formula; symmetry; case; theory; result; measured
SrCaF4; I41/amd; -; DFT (r2SCAN); atomic volume 14.8 Å^3/atom; -
TlY(BO3)2; R-3; -; a learned potential, Reuss's bound at 300 K, on a structure that the potential relaxed and DFT didn't; Reuss-averaged bulk modulus BR at 300 K (ML potential) 148.3 GPa; -
FeB-type TiB; -; (112) surface plane; DFT (r2SCAN); vacuum work function 3.79 eV; -
RhCu8; I4/mmm; (110) surface plane; DFT-PBEsol; vacuum work function 4.69 eV; -
Cu2SnSe2S; Cc; -; DFT (r2SCAN); magnetic moment per atom 0.00 μB/atom; -
V2PtC; P63/mmc; (10-12) surface plane; DFT (r2SCAN); vacuum work function 4.05 eV; -
FeSi2; Cmce; -; HSEsol; atomic volume 11.8 Å^3/atom; volume 12.54 Å³/atom (diffraction)
orthorhombic TiNiSi; Pnma; (013) surface plane, no spin; DFT (r2SCAN); vacuum work function 4.41 eV; -
Ca2LaTaO6; P21; -; DFT (r2SCAN); "G 66 GPa; elastic modulus 171 GPa"; -
Ni2GeP; Pbcm; (101) surface, no spin; DFT (r2SCAN); vacuum work function 5.04 eV; -
MnIr5; C2/m; -; DFT (r2SCAN); "maximum atomic magnetic moment μ_max 3.47 μ_B; saturation magnetisation μ_0M_s 0.00 T; unsigned degree of spin polarisation at EF 0.00 %; energy change from FM to the most stable non-FM ordering -79 meV per magnetic atom"; -
TaMnPt6; P4/mmm; -; DFT (r2SCAN); "calculated density 19.03 g/cc; decomposition energy ΔEd (compound minus competing phases) 12 meV/atom; atomization energy per atom 6.34 eV/atom; density of states at the Fermi energy 0.46 per eV per atom"; -
spinel CdAl2O4; -; -; an optimally tuned hybrid (PBE-based); "short-range HFX fraction αSR (tuned) 31.0 %; spatial spread of the Wannier orbital on which the hybrid functional is tuned 0.94 Å²"; -
La3Ta2N6; I4/mmm; -; DFT (r2SCAN); "G 91 GPa; elastic modulus 232 GPa"; -
Zr3TiN4; R-3m; (01-15) surface plane; DFT-PBEsol; specific surface energy 1.98 J m-2; -
Tl2S3; Cc; (001) surface; r²SCAN+rVV10; specific surface energy 0.33 J m-2; -
La2Au17; R-3m; -; DFT (r2SCAN); E_form -0.33 eV/atom; -
LiV4O5F7; P1; -; r²SCAN+U; "calculated density 3.63 g/cc; decomposition energy ΔEd (compound minus competing phases) 33 meV/atom"; -
K2Sn2S5; C2/c; (11-1) surface plane; r²SCAN+rVV10; specific surface energy 0.30 J m-2; -
BaMn2As2; I4/mmm; -; DFT (r2SCAN); K0 50 GPa; -
PrAu2Al; Pnma; -; DFT (r2SCAN); atomic volume 21.8 Å^3/atom; -
InSiTe3; R-3; -; rev-vdW-DF2; magnetic moment per atom 0.00 μB/atom; -
Ni4Pt5; C2/m; (310) surface plane; DFT (r2SCAN); specific surface energy 1.72 J m-2; -
Ta2ZnGa2Al3; P-4m2; -; DFT (r2SCAN); magnetic moment per atom 0.00 μB/atom; -